DFT results

Compound & Space group & Case & Method & Result & experiment \\
\hline
PCl3 & P63, No. 173 & - & SevenNet-l3i5+D3(BJ) (machine-learned potential) & lowest optical phonon at the zone centre (negative if imaginary) 31.84 cm⁻¹ & - \\
Mg2ZrGeN4 & Cm & - & HSE06@PBE & calculated smallest direct gap 1.112 eV & - \\
anti-CdCl2-type Cs2O & R-3m, No. 166 & - & r²SCAN & calculated smallest direct gap 1.872 eV & smallest direct gap = 2.2 eV (powder, 4.2 K, optical absorption) \\
SnSSe & R3m, No. 160 & at the lattice parameters of WSSe & PBE+D3(BJ) & density of states within about 0.2 eV of the Fermi level 0.571 states/eV per atom; mean Fermi velocity 7.340 10⁵ m/s & - \\